DFT results

crystal & space group & system & experiment & theory & remark & result \\
\hline
AlLaSrO$_4$ & I4mm, no. 107 & - & - & PBE & - & calculated band gap 3.15 eV \\
FeTe$_2$ & P6$_3$/mmc, no. 194 & - & - & LDA & - & DOS at the Fermi level 0.576 states/eV per atom; spin polarization P close to the Fermi level -1.76 %; maximum local spin moment 2.112 μ_B; relative total energy (Pnnm phase taken as zero) 176.8 meV atom⁻¹ \\
full-Heusler AlFe$_2$Nb & Fm$\bar{3}$m, no. 225 & - & - & r²SCAN & - & ν$_H$ 0.236; longitudinal wave speed c$_L$ in a polycrystal 7.489 km/s; shear sound speed (polycrystalline) 4.399 km/s; Debye characteristic temperature from elastic data 621.2 K \\
ordered Cd$_{0.25}$Hg$_{0.75}$Se$_{0.5}$Te$_{0.5}$ & Pm, no. 6 & -3.6% biaxial strain in the (001) plane, other dimensions held & - & LDA & - & calculated band gap 0.00 eV \\
GeSi$_{11}$ & P$\bar{4}$m2, no. 115 & +1.2% biaxial strain in the (001) plane & - & LDA & - & energy difference ΔE with respect to the unstrained lattice 3.062 meV atom⁻¹; mean in-plane stress (negative in compression) 2.040 GPa \\
ordered In$_{0.5}$Ga$_{0.5}$P$_{0.5}$Sb$_{0.5}$ & P3m1, no. 156 & - & - & WC & - & mean density of states in a window of roughly ±0.2 eV centred on E$_F$ 0.171 states/eV per atom; mean Fermi speed 3.451 10⁵ m/s \\
WHfC$_2$ & P4/mmm, no. 123 & - & - & PET-OMAD-S (machine-learned potential) & - & E$_f$ -0.43 eV/atom \\
AuHO$_2$ & - & free-standing 2D crystal, -1.5% uniaxial strain along a shortest lattice vector & - & r²SCAN & doubtful & CBM depth below vacuum 4.96 eV \\
alpha-SnS & - & - & band gap = 1.15 eV (orthorhombic layered, 80 K, optical absorption) & HSE06 & - & calculated band gap 1.46 eV \\
Ga$_2$SrS$_4$ & Cccm, no. 66 & - & - & PET-OMat-S (machine-learned potential) & - & V/N 24.4 Å3/atom \\
cubic BaZrO3 & Pm-3m & -3% biaxial strain in the (001) plane & unstrained BaZrO3 (perovskite, Pm-3m): band gap = 5.0 eV (powder, optical spectroscopy) & RPBE & - & calculated band gap 3.17 eV \\
Cd$_3$S$_2$Te & I$\bar{4}$m2, no. 119 & - & - & PBE & - & a-axis length 4.367 Å; unit-cell edge length c 18.34 Å; crystal density 5.022 g/cm³; mean distance to the closest neighbouring atom 2.631 Å \\
ordered ReSe1.5Te0.5 & P-3m1 & - & - & WC & - & mean density of states in a window of roughly ±0.4 eV centred on E$_F$ 0.731 states/eV per atom \\
ordered Cd$_{0.5}$Zn$_{0.5}$Se & P3m1, no. 156 & - & - & SevenNet-l3i5+D3(BJ) (machine-learned potential) & - & V/N 25.7 Å3/atom \\
ordered SnSe$_{1.25}$S$_{0.75}$ & Cm, no. 8 & - & - & PET-MAD-S 1.6 (machine-learned potential) & - & B$_0$ 42 GPa \\
SnCSe$_4$ & C2/m, no. 12 & - & - & PBEsol & - & mean density of states in a window of roughly ±0.4 eV centred on E$_F$ 0.390 states/eV per atom \\
Mn$_2$K$_2$RbF$_7$ & I4/mmm, no. 139 & +1% biaxial strain in the (001) plane & - & vdW-DF & not the ground state; doubtful & hole effective mass (harmonic mean over directions) 1.332 m_0 \\
SnPbSTe & R3m, no. 160 & +1.2% biaxial strain in the (0001) plane & - & HSE06@PBE & - & calculated E$_g$ (direct) 0.224 eV \\
In2ClI & Amm2 & - & - & HSE06@PBE & - & calculated band gap 1.37 eV \\
AsSbSeTe$_2$ & - & free-standing 2D crystal & - & rSCAN & doubtful & CBM depth below vacuum 4.19 eV \\
monoclinic ZrO$_2$ & P2$_1$/c, no. 14 & +1.6% biaxial strain in the (010) plane & - & revPBE & doubtful & average electron effective mass 2.98 m_0 \\
NaLi2Sc3N3Cl3 & Cm & +1.2% biaxial strain in the (010) plane & - & PBEsol & - & largest Li–ligand distance in the first coordination shell 2.274 Å; strain perpendicular to the (010) plane -0.478 % \\
ZnGeCl6 & - & sheet & - & PBE0@PBE & - & calculated E$_g$ (direct) 4.695 eV \\
SnLi$_2$Br$_4$Cl$_2$ & I4/mmm, no. 139 & - & - & AM05 & - & E$_f$ -1.03 eV/atom \\